* orthorhombic barium disilicide: r2SCAN+rVV10 computed smallest direct band-gap energy Eg,dir 1.07 eV; vs experiment: BaSi2 (Pnma): smallest direct gap 1.39 eV (film, 500 nm, 295 K, direct absorption edge from photocurrent spectrum)
* BiInSe3 [R3m]: HSE computed smallest direct band-gap energy Eg,dir 1.10 eV
* TbAuSn [P6_3mc], compare: structure: RPBE (remark: 4f levels left out) RPBE equilibrium volume 24.77 Å³/atom, RPBE enthalpy of formation ΔHf at 0 K -0.799 eV atom⁻¹
* FePtF5 [P-1]: r2SCAN with spin-orbit coupling, self-consistent self-consistent r2SCAN magnetocrystalline anisotropy constant K 0.36 MJ/m³, E_MCA per magnetic atom (self-consistent r2SCAN+SOC) 0.219 meV
* ThU2CO4 [R-3m]: r²SCAN formation energy from the elements -2.95 eV atom⁻¹
* MnNi6AlH [P4mm]: r²SCAN total magnetic moment per atom 0.68 Bohr magnetons per atom
* KTl [Pm-3m]: r²SCAN density 5.43 g/cm³, formation energy with respect to competing phases 165 meV atom⁻¹, atomization energy per atom 1.49 eV atom⁻¹, DOS at EF 0.76 per eV per atom
* Cs2AgBiCl6 double perovskite [Fm-3m]: HSE computed smallest direct band-gap energy Eg,dir 3.84 eV